First-principles data

Al$_{2}$CTe (R3m, no. 160), neutral missing C atom ($\mathrm{V_{C}}$), 28-site supercell; PBEsol; mean outward relaxation of the nearest neighbours around the defect 0.125 angstrom; maximum host-atom displacement Δr$_{max}$ 0.721 angstrom
beta-GaS (P63/mmc); PET-OMat-S+D3(BJ) (machine-learned potential); atomic volume 21 Å3/atom [measured: volume = 21.57 Å³/atom (diffraction)]
InGa$_{4}$AlN$_{6}$ (Cm, no. 8); r2SCAN; a 5.595 angstrom; b-axis lattice constant 9.685 angstrom; cell length c 5.239 angstrom; mass per unit volume 5.905 g/cm³; average nearest-neighbor distance 1.935 angstrom; ∠(a, c) of the conventional cell 90.06 °
Pd$_{3}$Ru$_{2}$PtSi$_{3}$ (Amm2, no. 38); vdW-DF-C09 (remark: doubtful: it includes the strain energy of another functional's geometry); ΔH$_{mix}$ relative to PdRuSi (P-62m) and PdPtSi (P-62m) -12.92 meV/atom
Na$_{2}$Al$_{2}$SiGe (P4mm, no. 99), neutral Na-on-Ge antisite ($\mathrm{Na_{Ge}}$), relative to the pure elements, supercell of 24 atoms; LDA (remark: doubtful: it includes the strain energy of another functional's geometry); defect formation energy 1.8 eV
Ge$_{3}$Si$_{3}$N$_{8}$ (P-6, no. 174), neutral Ge-on-Si antisite ($\mathrm{Ge_{Si}}$), 28-site supercell; LDA; computed maximum gap around the Fermi energy 2.972 eV; computed occupied-unoccupied gap 2.972 eV
Ga$_{2}$AlPAs$_{2}$ (P3m1, no. 156), (11-20) face, thickness t = 6.0 Å; SCAN; computed E$_{gap}$ 0.6 eV
Pb$_{2}$ZrTiO$_{6}$ (Fm-3m, no. 225); PBEsol; bulk modulus 180 GPa [measured: PbZr0.5Ti0.5O3 (alloy): bulk modulus = 76 GPa (ceramic, sample possibly porous)]
TiGeSi (C2/c, no. 15), (1 1 0) face, thickness t = 7.6 Å; PBEsol; mean density of states in a window of roughly ±0.2 eV centred on E$_{F}$ 0.632 states/eV per atom
GaBSb$_{2}$ (R3m, no. 160), neutral missing Sb atom ($\mathrm{V_{Sb}}$) (next to 3 B and 1 Ga), relative to the pure elements, supercell of 28 atoms; MACE-MPA-0 (machine-learned potential); defect formation energy 0.4 eV
Ti$_{2}$InC MAX phase, Cd substitutional on In ($\mathrm{Cd_{In}}$), 1 of 8 replaced; r2SCAN+SOC; mean density of states in a window of roughly ±0.4 eV centred on E$_{F}$ 0.371 states/eV per atom
TaP (P-6m2); PBE; bulk modulus 203 GPa [measured: TaP (I41md): bulk modulus = 225 GPa (synchrotron XRD in a diamond anvil cell)]
MnS$_{2}$ (Fd-3m, no. 227), (0 0 1) face, thickness t = 4.7 Å; PBEsol; surface energy 0.5 J/m^2
CdZrN$_{2}$ (R-3m, no. 166), neutral missing Cd atom ($\mathrm{V_{Cd}}$), 28-site supercell; PBEsol (remark: doubtful); net spin magnetisation per cell 0.496 μB; maximum atom-resolved spin moment 0.034 μB
Ga$_{3}$PAs$_{2}$ (Imm2, no. 44), (1 0 0) face, thickness t = 7.9 Å; PBE (remark: doubtful: it includes the strain energy of another functional's geometry); surface energy 0.6 J/m^2
Zr$_{2}$CSe (R-3m, no. 166); PBE (remark: doubtful); mean density of states in a window of roughly ±0.4 eV centred on E$_{F}$ 0.311 states/eV per atom
WMoS$_{2}$Se$_{2}$ (P-6m2, no. 187), neutral Se-on-S antisite ($\mathrm{Se_{S}}$), relative to the pure elements, supercell of 24 atoms; PBE+D3(BJ); defect formation energy 0.6 eV
AlH$_{3}$ (R-3c, no. 167), (11-20) face, thickness t = 4.4 Å; r2SCAN; conduction band minimum below the vacuum level 3.2 eV
Mg$_{3}$Sc (Pm-3m, no. 221), Cd substitutional on Mg ($\mathrm{Cd_{Mg}}$), 1 of 24 replaced; PBEsol; a 4.471 angstrom; ⟨d$_{NN}$⟩ (dopant site, 12-fold coordination) 3.139 angstrom; atomic volume change ΔΩ/Ω$_{0}$ -0.615 %
SrZnPF (P4/nmm, no. 129), (1 0 0) face, thickness t = 6.1 Å; vdW-DF2; E$_{vac}$ − E$_{VBM}$ 3.7 eV
Ge$_{2}$AsP, Si substitutional on As ($\mathrm{Si_{As}}$) (site 3 of 3) in a sheet, 11.1% Si doping; r2SCAN (remark: doubtful); E$_{vac}$ − E$_{VBM}$ 5.7 eV
AgAl (P-3m1, no. 164), (10-10) face, thickness t = 7.7 Å; EAM (force field); surface energy 1.0 J/m^2
KSbSe$_{2}$ (P2/c, no. 13); HSE06@PBE; computed E$_{gap}$ 1.8 eV
SiGe$_{7}$ (P-43m, no. 215); Tersoff (force field); VRH shear modulus G 57.68 GPa; Hill-averaged Young's modulus 138.9 GPa; enthalpy of mixing ΔH$_{mix}$ with respect to pure Fd-3m silicon and Fd-3m germanium 3.595 meV/atom; ν$_{VRH}$ 0.204; hardness (Vickers, empirical estimate) 8.710 GPa; polycrystalline longitudinal sound velocity 5.572 km/s
Th$_{3}$B$_{2}$C$_{3}$ (P2/m, no. 10), (1 1 0) face, thickness t = 7.8 Å; r2SCAN (remark: doubtful: it includes the strain energy of another functional's geometry); surface energy 1.2 J/m^2
NiV$_{2}$O$_{6}$ (C2/m, no. 12); LDA; maximum atom-resolved spin moment 1.474 μB
Rh$_{2}$Al$_{9}$, thin film exposing the (001) face, about 9 Å thick, with platinum in place of the outermost aluminum; PBEsol; computed E$_{gap}$ 0.0 eV
fcc Al, (0 0 1) face, thickness t = 8.1 Å; LDA; E$_{vac}$ − E$_{F}$ 4.4 eV [measured: work function = 4.41 eV (fcc, (001) face)]
MoWN$_{2}$ (P-6m2, no. 187); r2SCAN+rVV10; mean density of states in a window of roughly ±0.4 eV centred on E$_{F}$ 0.546 states/eV per atom
B2 RuSi; PBE (remark: doubtful); mean density of states in a window of roughly ±0.2 eV centred on E$_{F}$ 0.121 states/eV per atom
Mg2ZnO3 (P-3m1), (10-10) surface, 7.7 Å film; WC; E$_{vac}$ − E$_{F}$ 3.9 eV
MnP-type PdSi (Pnma, no. 62), Sb substitutional on Si ($\mathrm{Sb_{Si}}$), 1 of 16 replaced; PBE; mean density of states in a window of roughly ±0.4 eV centred on E$_{F}$ 0.305 states/eV per atom